Formula, Space group, Case, measured, Theory, Remark, Result
NiSn3P4 (nickel tin phosphide), I-42m, external pressure of 4 GPa, -, WC, -, volume 21.9 Å³ per atom
Ti2Si3C5, R3m, -, -, PET-MAD-S 1.6 (machine-learned potential), -, elastic constant C44 73.86 GPa; Poisson's ratio (Hill average) 0.259; longitudinal speed of sound in a polycrystal 9.711 km/s; transverse speed of sound in a polycrystal 5.537 km/s; elastic Debye temperature 813.4 K
cubic CaTiO3, Pm-3m, -, "CaTiO3 (Pnma): volume = 11.17 Å³/atom (298 K, diffraction)", SCAN, -, volume 11.5 Å³ per atom
hexagonal Y2O3, P-3m1, -, Y2O3 (Ia-3): formation enthalpy = -1905.3 kJ/mol (298 K), SevenNet-l3i5+D3(BJ) (machine-learned potential), -, formation energy -3.59 eV per atom
FeAs (iron arsenide), P63/mmc, -, FeAs (Pnma): density = 7.83 g/cm³ (298 K), PBEsol, -, density 7.998 g/cm³; mean distance to the nearest neighbour 2.405 Å; lattice constant a 3.600 Å; lattice constant c 4.838 Å; mean distance from the Fe site to its 8 nearest neighbours 2.408 Å
cinnabar-type CdTe, P3121, -1.5% biaxial strain in the (0001) plane, unstrained CdTe (F-43m): volume = 34.01 Å³/atom (diffraction), Stillinger-Weber (force field), -, volume 32.0 Å³ per atom
Cs, Im-3m, -1.5% biaxial strain in the (111) plane, "unstrained Cs (Im-3m): volume = 111.66 Å³/atom (78 K, diffraction)", PBE+SOC, -, volume 81.5 Å³ per atom
AgAuRe2O8, I-4, -, -, r²SCAN, doubtful, hole mass (harmonic mean over directions) 3.736 m_e
Li3RuNi3O8 (lithium ruthenium nickel oxide), R-3m, -, -, PBE, -, lattice constant a 5.907 Å; lattice constant c 14.34 Å; density 4.897 g/cm³; mean distance to the nearest neighbour 1.982 Å
Sc2GaAlO6 (scandium gallium aluminum oxide), Cm, -, -, PBEsol, -, calculated band gap 2.88 eV
MgBi2TiO6 (magnesium bismuth titanium oxide), R3, "+1.6% equibiaxial strain in (0001), other strain components zero", -, RPBE, doubtful, hole mass (harmonic mean over directions) 1.561 m_e
SnO2, C2/c, -, SnO2 (P42/mnm): volume = 11.92 Å³/atom (diffraction), PBEsol, -, volume 16.0 Å³ per atom
PtNiGe2, Pmn21, +1% biaxial strain in the (001) plane, -, PBEsol, -, "density of states within about 0.2 eV of the Fermi level 0.303 states/eV per atom; energy relative to the unstrained cell 1.683 meV/atom; mean in-plane stress, positive in tension 2.060 GPa"
LiPt7 intermetallic, Fm-3m, "ε_[110] = +1.6%, uniaxial", unstrained LiPt7 (Fm-3m): volume = 14.41 Å³/atom (diffraction), GFN1-xTB (tight binding), -, volume 15.7 Å³ per atom
TaNbVN3, P-6m2, P-6m2 order with 14% unlike pairs, -, revPBE, -, density of states within about 0.4 eV of the Fermi level 0.139 states/eV per atom
Co2HfSi2 (cobalt hafnium silicide), I4/mmm, external pressure of 4 GPa, -, PBEsol, -, density of states within about 0.2 eV of the Fermi level 0.486 states/eV per atom